The Si_Ge defect in Cu2GeS3 (copper germanium sulphide) (space group Imm2) (1-in-5 replacement) was studied in DFT-PBEsol, where its energy of substitution equals -0.72 eV.
The (100) surface of Co3NiSiGe (space group Pmn21) (3.7 Å film) was studied in DFT-HSE06, where its net magnetic moment μ equals 0.86 Bohr magnetons per atom.
The (110) face of Hf2RuRh (space group P4/mmm) (4.5 Å slab) was studied in DFT-r2SCAN, where its work function φ equals 4.07 eV.
The (010) face of RbInP (space group C2/m) (4.2 Å slab) was studied in optPBE-vdW, where its conduction band minimum below the vacuum level equals 1.86 eV.
The Sn_Al defect in AgAlSiO4 (space group I-4) (1-in-5 replacement) was studied in LAK, where its net spin magnetic moment per cell equals 0.969 μ_B and its maximum atom-resolved spin moment equals 0.207 μ_B.
Y6As2P3Bi (space group C2) was studied in LAK, where its near-Fermi-level density of states (DOS, window half-width ≈ 0.4 eV) equals 0.095 states/eV per atom.
Within DFT-PBEsol, Ag2ZnSiO4 (space group I-4) is found to have an average volume per atom of 12.8 Å³/atom. In experiments on Ag2ZnSiO4 (Pc), the volume is 12.98 Å³/atom (diffraction).
The (100) face of In2GaP2As (space group I-4m2) (4.1 Å slab) was studied in DFT-HSE06, where its conduction band minimum below the vacuum level equals 3.53 eV.